Calculated properties

Task: estimate the PBEsol result for WS3 (space group P4/ncc).
Answer: highest Γ-point phonon frequency of the simulation cell 538.8 cm⁻¹

Task: estimate the HSE06 result for In4Al3P6Sb (space group Cm).
Answer: min. Al–1NN distance 2.365 angstrom and longest Al bond length in the first coordination shell 2.603 angstrom

Q: What does optB88-vdW give for Ga2Ir (space group Fm-3m)?
A: The B0 is 122 GPa.

Q: What does LDA give for CoInF6 (space group R-3)?
A: The density of electronic states g(E) within roughly 0.2 eV on either side of the Fermi level is 0.951 states/eV per atom, the spin polarization near EF is -99.70 % and the largest atomic spin magnetic moment is 3.083 μB.

Task: estimate the r2SCAN+SOC result for BiVNbTi (space group I4/mmm).
Answer: volume per atom 18.1 Å3/atom

Task: estimate the PET-MAD-S 1.6+D3(BJ) (machine-learned potential) result for CaSiAs2 (space group I-42d).
Answer: volume per atom 23.5 Å3/atom

Q: What does r2SCAN give for InKSe (space group Cmcm)?
A: The elastic Debye temperature θD is 196.9 K.

Q: What does r2SCAN give for chalcopyrite zinc silicon arsenide (space group I-42d) (at a pressure of 0.5 GPa)?
A: The lowest optical-branch frequency at the BZ center (negative for an imaginary mode) is 80.73 cm⁻¹, the ε∞ (isotropic average) is 10.95 and the long-wavelength index of refraction (isotropic average) is 3.308.
In the lab, ZnSiAs2 (I-42d) at ambient pressure shows an electronic permittivity of 10.475 (along c). In the lab, ZnSiAs2 (chalcopyrite, I-42d) at ambient pressure shows a refractive index of 3.19 (at 10600 nm).

Task: estimate the PBEsol result for NiScMg (space group I4mm).
Answer: c13 52.76 GPa, c33 74.21 GPa, c44 46.34 GPa, free-carrier plasma energy averaged over all directions 4.599 eV, intraband plasma energy for polarisation parallel to the basal plane 4.485 eV and free-carrier plasma energy in the c direction 4.817 eV

Q: What does RPA@r2SCAN give for CdMg3B8 (space group P6/mmm)?
A: The energy relative to the composition-weighted average of MgB2 and CdB2 in their P6/mmm forms is 8.582 meV per atom.

Task: estimate the PBEsol result for CaAl2O4 (monocalcium aluminate) (space group P21/m) (-1.2% uniaxial deformation along [100]).
Answer: strain energy per atom 1.831 meV per atom and uniaxial stress σ (positive in tension) -4.773 GPa

Q: What does PBEsol give for Ta2TiSiC4 (space group P3m1) (remark: doubtful; without LO-TO splitting)?
A: The maximum zone-center phonon frequency (no LO-TO splitting) is 706 cm⁻¹.

Task: estimate the r2SCAN result for Co5Ru (space group Cmmm).
Answer: magnetic moment per atom 1.82 Bohr magnetons per atom

Q: What does DD-RSH-CAM give for SrNiF6 (space group R-3) (on the lattice of CaNiF6)?
A: The theoretical band gap Eg is 8.01 eV.

Task: estimate the PBEsol result for MgLu3O (space group Pm-3m) (+1% biaxial strain in the (111) plane) (remark: without LO-TO splitting).
Answer: maximum zone-center phonon frequency (no LO-TO splitting) 365 cm⁻¹

Task: estimate the LDA result for B3NP2 (space group Imm2).
Answer: effective mass of electrons 0.39 mₑ

Task: estimate the PET-OMat-S (machine-learned potential) result for InGaPSb (space group R3m).
Answer: formation energy from the elements -0.08 eV atom⁻¹

Task: estimate the MS-B86bl result for zircon-type lutetium orthovanadate (space group I41/amd).
Answer: formation energy from the elements -2.87 eV atom⁻¹

Q: What does r2SCAN+SOC give for WVNb (space group P-3m1) (shear strain of +1.8% between the [0001] and [1-100] directions)?
A: The density of electronic states g(E) within roughly 0.2 eV on either side of the Fermi level is 1.101 states/eV per atom, the strain energy per atom is 0.768 meV per atom and the shear stress τ is 0.995 GPa.

Q: What does r2SCAN give for CoPtF6 (space group R-3) (+1.6% biaxial strain in the (10-10) plane, other dimensions held)?
A: The lowest optical-branch frequency at the BZ center (negative for an imaginary mode) is 134.2 cm⁻¹.

Q: What does PBEsol give for PbSr2 (space group Fm-3m)?
A: The volume per atom is 42.4 Å3/atom.
Experiment gives PbSr2 (Pnma) a volume of 38.47 Å³/atom (diffraction).

Task: estimate the r2SCAN result for SnZn2Ti (space group P4/mmm).
Answer: bulk resistivity at room temperature 9.8 μΩ-cm

Q: What does r2SCAN+SOC give for MgYSn2 (space group P4/mmm)?
A: The formation energy from the elements is -0.52 eV atom⁻¹.

Task: estimate the r2SCAN result for SnPbSSe (space group R3m).
Answer: lowest optical-branch frequency at the BZ center (negative for an imaginary mode) -43.01 cm⁻¹

Task: estimate the PET-MAD-S 1.6 (machine-learned potential) result for K4HClBr2 (space group P2/m) ((001)-plane biaxial strain: +0.75%).
Answer: volume per atom 32.2 Å3/atom

Q: What does HSE06+D3 give for SiSe2 (silicon diselenide) (space group Ibam) (at a pressure of 4 GPa)?
A: The lattice parameter along the a axis is 5.588 angstrom, the unit-cell parameter b is 8.927 angstrom, the length of lattice vector c is 5.709 angstrom, the density ρ is 4.339 g/cm³, the average nearest-neighbor distance ⟨dNN⟩ is 2.258 angstrom and the min. Se–1NN distance is 2.258 angstrom.
As measured, SiSe2 (Ibam) has a = 5.998 Å (structure determination, on the paper's own axes). As measured, SiSe2 (Ibam) at ambient pressure has a density of 3.65 g/cm³.

Task: estimate the r2SCAN result for Sn3Cd2O8 (space group C2/m) (at a pressure of 4.5 GPa).
Answer: longest Cd bond length in the first coordination shell 2.387 angstrom and relative change in volume ΔV/V0 -3.659 %

Task: estimate the PBEsol+DMFT result for CrB-type molybdenum monoboride ((100)-plane biaxial strain: +3.6%).
Answer: highest long-lived on-site d-electron moment in the paramagnetic (PM) phase 0.109 μB, largest unscreened (instantaneous) d-shell local moment 1.727 μB and quasiparticle mass renormalisation 1.098

Q: What does r2SCAN+D3(BJ) give for Hf2PtSe2S2Te2 (space group Cm)?
A: The formation energy from the elements is -1.05 eV atom⁻¹.

Task: estimate the r2SCAN result for PbGeSi8 (space group R3m).
Answer: density of electronic states g(E) within roughly 0.2 eV on either side of the Fermi level 0.097 states/eV per atom

Q: What does HSE06 give for Si2CN4 (space group Aea2) (+2.4% [100] uniaxial strain, lateral dimensions fixed)?
A: The average nearest-neighbor distance ⟨dNN⟩ is 1.494 angstrom, the min. N–1NN distance is 1.201 angstrom and the longest N bond length in the first coordination shell is 1.744 angstrom.

Task: estimate the optB88-vdW result for TaBiSr2O6 (space group R-3).
Answer: volume per atom 15.2 Å3/atom